Cu2CdSnSe2Te2 in Fmm2, No. 42; DFT-PBEsol; volume per atom: 26.6 Å3/atom
SiI4 in I-42m, No. 121; rVV10; volume per atom: 41.6 Å3/atom; vs measured: SiI4 (Pa-3): volume = 42.98 Å³/atom (diffraction)
beta-HgS, +1.2% [110]/[001] shear strain; DFT-HSE06; calculated electronic band gap: 0.34 eV; vs measured: HgS (F-43m): optical gap = 0.54 eV (film, absorption edge from transmission and reflection)
ScZrZn2 in P4/mmm, No. 123; SevenNet-0 (machine-learned potential); bulk modulus K: 81 GPa
ZrRhPdAu in Pmmm; DFT-PBEsol; ΔHf: -0.75 eV atom⁻¹
Li2Mg2AlGaO6 in C2, No. 5; DFT-HSE06 (remark: without LO-TO splitting); highest optical phonon frequency at Γ: 635 cm-1
Hf3ZrAl2 in P-3m1, No. 164; PBEsol+SOC; DOS within ~0.2 eV of EF: 0.917 states/eV per atom
Na2HgBr4 in Cmmm, No. 65; AM05; CBM effective mass: 0.41 m_0
MgScAu2 in P4/mmm, No. 123; DFT (LDA); ΔHf: -0.80 eV atom⁻¹
TiIr2Au in P4/mmm; DFT-HSE06 (remark: doubtful: it includes the strain energy of another functional's geometry); ΔHf: -0.51 eV atom⁻¹
HfVN2 in P-6, No. 174; DFT-PBEsol; elastic stiffness coefficient c33: 758.1 GPa; elastic stiffness coefficient c44: 147.3 GPa; VRH Poisson's ratio: 0.247; longitudinal sound velocity vl (polycrystalline): 6.999 km s⁻¹; speed of sound (shear waves, polycrystal): 4.057 km s⁻¹; ΘD (elastic): 620.8 K
AlGeTe3 in P-31m, No. 162; r²SCAN+rVV10+SOC; volume per atom: 29.9 Å3/atom
BaSrAuSb in F-43m, No. 216; DFT-r2SCAN; volume per atom: 33.1 Å3/atom
NbV2S3 in R32; DFT-HSE06; calculated electronic band gap: 0.00 eV
ZnSnP2 in P-4m2, No. 115, (001) in-plane biaxial strain of +0.8%; SCAN; volume per atom: 22.7 Å3/atom
Sr2PtZn3 in R-3m, No. 166; r²SCAN+SOC; ΔHf: -0.38 eV atom⁻¹
WAl5 in R32; DFT-HSE06; lowest Γ-point phonon frequency excluding acoustic modes (imaginary reported as negative): 158.0 cm-1
Cs3Br2Cl in Cmcm, No. 63; DFT-PBEsol; CBM effective mass: 0.38 m_0
Al5NP3Sb in Cm, No. 8; DFT-HSE06; calculated electronic band gap: 0.00 eV
CsClF6 in R-3, No. 148, (0001) in-plane biaxial strain of -0.8%; DFT-HSE06; calculated minimum direct energy gap: 4.584 eV
Bi2ScAlO6 in R-3, No. 148; PET-OMat-S (machine-learned potential); bulk modulus K: 122 GPa
Mo2Ru in Cmme, on the lattice of Mo2Ag; BLYP; calculated electronic band gap: 0.00 eV
AuAl in Pnma; vdW-DF; DOS within ~0.2 eV of EF: 0.270 states/eV per atom
ZnHg3S3Se in R3m; DFT-PBEsol; lowest Γ-point phonon frequency excluding acoustic modes (imaginary reported as negative): 18.92 cm-1; lattice thermal conductivity at 300 K, averaged over x, y and z: 0.547 W/(m K); lattice thermal conductivity perpendicular to the c axis at 300 K: 0.669 W/(m K); directionally averaged lattice thermal conductivity at 300 K without isotope scattering: 0.550 W/(m K)